DFT-r2SCAN gives an Ir atom occupying a Pt lattice site (12-fold site) in Pt5HgP (P4/mmm) (substitution level 1/20) an electronic density of states near the Fermi level (within about 0.4 eV) of 0.509 states/eV per atom.
PBEsol+D3 gives the (010) face of Ga3AlP2As2 (Cm) (4.0-Å-thick slab) a CBM depth below vacuum of 3.6 eV.
PBE+D3 predicts that tetragonal CsO2 (I4/mmm) has an electronic density of states near the Fermi level (within about 0.2 eV) of 2.286 states/eV per atom and a Fermi-surface average of vF of 0.800 10⁵ m/s.
PET-OMAD-S+D3(BJ) (machine-learned potential) gives GaAlN2 (P3m1) a heat of formation of -1.1 eV atom⁻¹.
SCAN predicts that the neutral C vacancy (next to 3 Mo and 3 W) in TiWMoC2 (R3m) (calculated in a cell of 35 atoms) has an electronic density of states near the Fermi level (within about 0.4 eV) of 0.530 states/eV per atom.
revPBE gives the neutral O vacancy (site 1 of 2) in Mg2GeSiO6 (R3) (40-atom supercell, elemental reference states) (remark: doubtful: it includes the strain energy of another functional's geometry) an E_form of 4.3 eV.
MACE-MPA-0 (machine-learned potential) gives the neutral B vacancy in BP (I-4m2) ((001) biaxial strain ε = +1.5%, 32-atom cell, B-rich limit) an E_form of 2.4 eV.
PET-MAD-S 1.6 (machine-learned potential) gives IrPtSi2 (Pmn2_1) an average volume per atom of 15 A^3/atom.
HSE06@PBE predicts that In2AlAs3 (I-4m2) has a theoretical maximum gap around the Fermi energy of 0.683 eV and a theoretical gap between the highest occupied and lowest unoccupied levels of 0.683 eV.
DFT-PBE gives the (100) face of ordered Hf0.5Ti0.5Si (Pmn2_1) (5.5-Å-thick slab) a WF of 4.0 eV.
LDA (VWN) predicts that TlYS2 (R-3m) has a theoretical direct gap Eg,dir of 2.319 eV.
HSE06@PBE gives MoSeTe (P3m1) a theoretical Eg of 0.6 eV.
r2SCAN+rVV10 gives a sheet of ordered W0.5Mo0.5O3 (Pmc2_1) (layer number N = 1) a cleavage energy Ecl of 0.4 J/m2.
DFT-PBE predicts that A15 Ta3Au has a bulk modulus of 203 GPa.
Experiment gives NaH3SO5 (Cc) a volume of 10.83 Å³/atom (diffraction). r2SCAN+D4 predicts that matteuccite (NaH3SO5) has an average volume per atom of 10 A^3/atom.
DFT (LDA) predicts that the (100) face of Ge2SiC (Pmn2_1) (4.6-Å-thick slab) has an electronic density of states near the Fermi level (within about 0.2 eV) of 0.445 states/eV per atom.